First-principles data

compound & symmetry & system & experimental value & method & calculated VBM–CBM gap [eV] \\
\hline
NbCoGe & Pnma & - & - & N12 & 0.0 \\
K$_{2}$CaCl$_{4}$ & I4/mmm & - & - & MS-B86bl & 5.6 \\
Ag$_{10}$Te$_{4}$SeS & C2 & at 6 GPa & - & GGA-PBEsol & 0.0 \\
Cu2NbVO6 & R3 & -4.5% uniaxial strain along [0001] & - & r²SCAN0 & 2.3 \\
Ba$_{2}$TiTaO$_{6}$ & Fm$\bar{3}$m & at 1.5 GPa & - & HSE06 & 0.0 \\
AuCd$_{2}$AlTe$_{4}$ & I$\bar{4}$2m & - & - & GGA-PBEsol & 0.4 \\
Mg$_{5}$HgSe$_{3}$Te$_{3}$ & P3m1 & - & - & HSE06 & 1.6 \\
Pt$_{4}$ZnO$_{8}$ & R$\bar{3}$m & - & - & r²SCAN-L & 0.0 \\
Ru$_{5}$Rh$_{3}$ & Im$\bar{3}$m & - & - & PBEsol+DMFT & 0.0 \\
TiSn$_{3}$SSe$_{7}$ & P3m1 & - & - & LDA & 0.0 \\
Ni3AgSb2Bi & Cm & +1.5% uniaxial strain along [001], other dimensions held & - & GGA-PBEsol & 0.0 \\
In$_{2}$Ga$_{2}$N$_{3}$As & Pm & - & - & GGA-PBEsol & 0.0 \\
ordered In$_{0.5}$Sc$_{0.5}$N & P$\bar{3}$m1 & P-3m1 order with 50% unlike pairs & - & HSE06 & 2.1 \\
CaN₂Sn & P4/nmm & - & CaN2Sn (R-3m): band gap 2.3 eV (UV-vis diffuse reflectance) & HSE06 & 1.6 \\
Sr$_{3}$Mg$_{2}$Sb$_{4}$ & C2/m & - & - & vdW-DF3-opt1 & 0.0 \\
C$_{17}$Fe$_{5}$PdO$_{16}$ & P$\bar{1}$ & - & - & HISS & 2.7 \\
Hf3Ti2Se9Te & P3m1 & at 3 GPa & - & MS0 & 0.0 \\
Fe$_{3}$Rh & Fm$\bar{3}$m & - & - & HSE06 & 0.0 \\
C$_{5}$H$_{6}$N$_{2}$O$_{5}$ & P$\bar{1}$ & +2.4% biaxial strain in the (001) plane & - & r²SCAN+rVV10 & 2.8 \\
Li$_{3}$In$_{2}$ & R$\bar{3}$m & +1% biaxial strain in the (0001) plane & - & r²SCAN & 0.0 \\
MgP$_{2}$O$_{6}$ & P$\bar{3}$1m & - & - & GGA-PBEsol & 6.0 \\
CdSc$_{2}$Zr & P4/mmm & - & - & N12 & 0.0 \\
orthorhombic BaSiO$_{3}$ & - & at 6 GPa & - & HSE06 & 6.8 \\
LaB$_{4}$C$_{4}$ & P$\bar{6}$m2 & +2.4% biaxial strain in the (0001) plane, other dimensions held & - & LDA & 0.0 \\
IrSn$_{2}$ & Fm$\bar{3}$m & +1.6% biaxial strain in the (001) plane, other dimensions held & unstrained IrSn2 (Fm-3m): band gap 0 eV (a metal, no gap) & LAK & 0.0 \\
HfZr$_{2}$N & Immm & -1.5% biaxial strain in the (001) plane & - & TM & 0.0 \\
SrAg$_{2}$SnS$_{3}$Se & P1 & - & - & HSE06 & 1.1 \\
ordered InAs$_{0.75}$Sb$_{0.25}$ & R3m & - & - & HSE06 & 0.0 \\
dreyerite (BiVO$_{4}$) & - & +0.8% biaxial strain in the (100) plane & - & HSE06 & 3.9 \\
Bi$_{2}$S$_{3}$ & P31c & +1.6% biaxial strain in the (0001) plane, other dimensions held & unstrained Bi2S3 (Pnma): band gap 1.3 eV (direct) & HSE06 & 1.8 \\
TcAgF$_{6}$ & R$\bar{3}$ & - & - & WC & 0.0 \\
4Hb-TaS$_{2}$ & - & -1.5% uniaxial strain along [1-100] & - & rMGGAC & 0.0 \\